First-principles data

[DFT (r2SCAN)] Hg1 Pt1 in P4/mmm: volume = 18 Å³ per atom [experiment: volume 16.88 Å³/atom (diffraction)]
[MS2] CaF2 in Fm-3m: isotropic shear modulus = 42.9 GPa, isotropic Young's modulus = 110 GPa, isotropic Poisson's ratio = 0.287, elastic constant C11 = 166 GPa, elastic constant C12 = 46.5 GPa, elastic constant C13 = 46.5 GPa [experiment: shear modulus 40.9 GPa (polycrystal), Young's modulus 110 GPa (295.5 K, Hill average of single-crystal constants), Poisson's ratio 0.28 (single crystal, typical value), C11 165 GPa (fluorite, single crystal, 298 K), C12 44.8 GPa (fluorite, single crystal, 298 K)]